* Na₂CdGe₂S₆ [No. 9]: r2SCAN meta-GGA elastic constant (C44) 16.2 GPa, elastic constant (C55) 9.7 GPa, elastic constant (C66) 14.3 GPa, elastic constant (C15) 0.2 GPa, elastic constant (C25) 3.0 GPa, elastic constant (C35) 1.3 GPa
* Ba2GeP2 [P21/c], holes: HSE06 + spin-orbit coupling Seebeck coefficient at 900 K (doping 1e+18 per cm³) 195 μV/K, Seebeck coefficient at 900 K (doping 1e+19 per cm³) 495 μV/K, Seebeck coefficient at 900 K (doping 1e+20 per cm³) 310 μV/K, Seebeck coefficient at 900 K (doping 1e+21 per cm³) 121 μV/K
* Ba₂Y(CO₃)₂F₃ [No. 60]: r2SCAN meta-GGA volume 13.9 Å³/atom; vs measured: volume 13.87 Å³/atom (diffraction)
* BaLa₂S₄ [No. 122]: r2SCAN+rVV10 rms displacement at 298 K (Ba, c) 0.087 Å, rms displacement at 298 K (Ba, perpendicular to c) 0.087 Å, rms displacement at 298 K (La, c) 0.082 Å, rms displacement at 298 K (La, perpendicular to c) 0.090 Å, rms displacement at 298 K (S, c) 0.091 Å, rms displacement at 298 K (S, perpendicular to c) 0.095 Å
* SrAl2S4 [Cccm]: r2SCAN meta-GGA Frohlich mass (hole) 1.2 m_e, Frohlich mass (electron) 0.89 m_e
* Ag2BeSnSe4 [I-42m]: r2SCAN+rVV10 nearest neighbours (Be–Se) 2.26 Å, nearest neighbours (Sn–Se) 2.57 Å, nearest neighbours (Ag–Se) 2.63 Å
* RbSn₄S₈ [No. 12], calculated at 600 K: r2SCAN+rVV10 median free path (heat carriers) 7.1 nm, median speed (heat carriers) 2.4 km/s, median lifetime (heat carriers) 2.6 ps
* MgGe₂O₅ [No. 2]: r2SCAN meta-GGA mean linear thermal expansion (1000 K) 10.4 ppm/K
* Mn₂VO₃(PO₄) [No. 8]: r2SCAN+U mean on site force constant (Mn) 134 N/m, mean on site force constant (V) 730 N/m, mean on site force constant (P) 949 N/m, mean on site force constant (O) 288 N/m
* BaSn₃S₄ [No. 6]: r2SCAN meta-GGA refractive indices for light polarised (at θ = 19° from z and φ = 180° from x) 2.954, refractive indices for light polarised (at θ = 71° from z and φ = 0° from x) 3.094, refractive indices for light polarised (along b) 3.306
* beta-CuI [No. 164]: r2SCAN+rVV10 and r2SCAN electron Frohlich coupling 0.806, electron polaron binding 11 meV, electron polaron mass 0.27 m_e, hole Frohlich coupling 2.03, hole polaron binding 28 meV, hole polaron mass 3.2 m_e
* CaGaN [No. 129]: r2SCAN + spin-orbit coupling (remark: The undoped crystal's own electrons and holes change the coefficient by 10 μV/K or more up to 10²¹ per cm³ at 300 K, up to 10²¹ at 600 K and up to 10²¹ at 900 K, and the second set's often at heavier doping and lower temperature too. Those values, of which some even have their sign reversed, hang on the overlap, and on giving electrons and holes the same relaxation time. r2SCAN can close a real gap. HSE06 gives these bands no gap) undoped Seebeck coefficient with scattering by density of states (300 K) -7 μV/K, undoped Seebeck coefficient with scattering by density of states (600 K) -13 μV/K, undoped Seebeck coefficient with scattering by density of states (900 K) -17 μV/K
* Sr₂BiAlSe₅ [No. 36], calculated at 300 K: r2SCAN+rVV10 lattice thermal conductivity (a) 2.2 W/(m K), lattice thermal conductivity (b) 0.80 W/(m K), lattice thermal conductivity (c) 0.92 W/(m K)
* CaMn₂As₂ [No. 164]: r2SCAN meta-GGA isochoric specific heat at 298 K 0.393 J/(g K)
* CsHS₂O₇ [No. 2]: r2SCAN meta-GGA static permittivity 5.2
* Sr₆YRh(BO₃)₆ [No. 148]: r2SCAN meta-GGA energy above hull 0.0 meV/atom, cohesive energy 6.35 eV/atom, density 4.51 g/cm³